| formula | symmetry | functional | result | lab value |
|---|---|---|---|---|
| WCaO4 | I4_1/amd, no. 141 | HSE06 | calculated minimum direct band gap 6.03 eV | - |
| NiCuNaF6 | Pc, no. 7 | r2SCAN+U | calculated minimum direct band gap 1.57 eV | - |
| RuGe4P4 | P1, no. 1 | HSE06 | calculated minimum direct band gap 2.00 eV | - |
| ThCaTe2 | P6_3/mmc, no. 194 | HSEsol | calculated minimum direct band gap 0.43 eV; calculated density 7.21 g/cm³ | - |
| KCoF4 | Cmc21 | r2SCAN+U | calculated minimum direct band gap 2.59 eV | - |
| MoLi2NF5 | P-1, no. 2 | r²SCAN | calculated minimum direct band gap 1.44 eV | - |
| SnCs3F5 | Cm, no. 8 | r2SCAN+rVV10 | calculated minimum direct band gap 4.38 eV | - |
| Tc2BiKO6 | R3, no. 146 | HSE06 | calculated minimum direct band gap 2.57 eV | - |
| GdCl3 | Cmcm | r²SCAN | calculated minimum direct band gap 3.44 eV | - |
| Mn3Rb2S4 | Ibam, no. 72 | PBE | calculated minimum direct band gap 1.32 eV | - |
| RuTeSe | Pca21 | HSE06 | calculated minimum direct band gap 1.31 eV | - |
| Na5YO4 | P21212 | HSE06 | calculated minimum direct band gap 3.93 eV | - |
| SnBeO3 | R-3c, no. 167 | PBE | calculated minimum direct band gap 2.32 eV | - |
| VCaNaF5 | C2/m, no. 12 | r2SCAN+U | calculated minimum direct band gap 2.60 eV | - |
| Ca2SbSeI5 | C2/m, no. 12 | HSE06 | calculated minimum direct band gap 2.28 eV | - |
| PdLa2Te3 | P3m1, no. 156 | PBE | calculated minimum direct band gap 0.92 eV | - |
| ZnCr2O4 | Fd-3m | PBE | calculated minimum direct band gap 1.63 eV | - |
| KBS2O8 | P1, no. 1 | HSE06 | calculated minimum direct band gap 7.96 eV; calculated density 2.46 g/cm³; E_compound − E_competing phases 51 meV atom⁻¹ | - |
| BeMgF4 | I4_1/amd, no. 141 | HSE06 | calculated minimum direct band gap 10.26 eV; calculated density 3.11 g/cm³; E_compound − E_competing phases 57 meV atom⁻¹ | - |
| Mo2FeKO8 | P-3m1, no. 164 | r2SCAN+U | calculated minimum direct band gap 2.68 eV | - |
| monoclinic Cu2SiS3 | Cc | HSE06 | calculated minimum direct band gap 2.51 eV | band gap 2.56 eV (powder) |
| Y2Se2S | P2_1/m, no. 11 | HSE06 | calculated minimum direct band gap 2.15 eV; calculated density 4.36 g/cm³; E_compound − E_competing phases 55 meV atom⁻¹ | - |
| ordered Ba0.5Sr0.5MoO4 | I-4, no. 82 | HSE06 | calculated minimum direct band gap 5.54 eV; calculated density 4.77 g/cm³; E_compound − E_competing phases 9 meV atom⁻¹ | Ba0.5Sr0.5MoO4 (alloy, I41/a): band gap 4.71 eV (nanostructure, UV-visible absorption) |
| K2PdBrF3 | Pma2 | HSE06 | calculated minimum direct band gap 3.28 eV | - |